{"compound": "V3Fe5Zn2", "space_group": "P4mm", "method": "r2SCAN", "largest atomic moment [μB]": 2.85, "magnetisation [T]": 0.58, "size of the spin polarisation at Fermi level [%]": 17}
{"compound": "MnSc2AlO6", "space_group": "P-6m2, no. 187", "method": "r2SCAN+U", "remark": "the magnetic order is undecided", "largest atomic moment [μB]": 3.18, "magnetisation [T]": 0.00}
{"compound": "MnZnSb2", "space_group": "P21/c", "method": "r2SCAN+rVV10", "largest atomic moment [μB]": 4.20, "magnetisation [T]": 0.00, "size of the spin polarisation at Fermi level [%]": 0.00, "lead of parallel spins over the best other order [meV per magnetic atom]": -121}
{"compound": "BiCu2O2(PO4)", "space_group": "Pnma, no. 62", "method": "r2SCAN+U", "largest atomic moment [μB]": 0.70, "magnetisation [T]": 0.00, "lead of parallel spins over the best other order [meV per magnetic atom]": -19}
{"compound": "Ti2FeNi3ZnSn", "space_group": "R3m, no. 160", "method": "r2SCAN", "largest atomic moment [μB]": 2.02, "magnetisation [T]": 0.00, "size of the spin polarisation at Fermi level [%]": 0.00, "lead of parallel spins over the best other order [meV per magnetic atom]": -33}
{"compound": "HfTi2Fe2Rh3Sn3", "space_group": "Imm2, no. 44", "method": "r2SCAN", "largest atomic moment [μB]": 2.38, "magnetisation [T]": 0.00, "size of the spin polarisation at Fermi level [%]": 0.00, "lead of parallel spins over the best other order [meV per magnetic atom]": -132}
{"compound": "NaCrTe2", "space_group": "P6_3mc, no. 186", "method": "r2SCAN", "remark": "the magnetic order is undecided", "largest atomic moment [μB]": 3.22, "magnetisation [T]": 0.33, "lead of parallel spins over the best other order [meV per magnetic atom]": 0.0, "measured": "NaCrTe2 (P-3m1): saturation moment per atom = 0.65 μB (single crystal, in a saturating field, 2 K, SQUID magnetometry)"}
{"compound": "Ru2VO5", "space_group": "P2_1/c, no. 14", "method": "r2SCAN+U", "remark": "the magnetic order is undecided", "largest atomic moment [μB]": 1.30, "magnetisation [T]": 0.13, "size of the spin polarisation at Fermi level [%]": 56}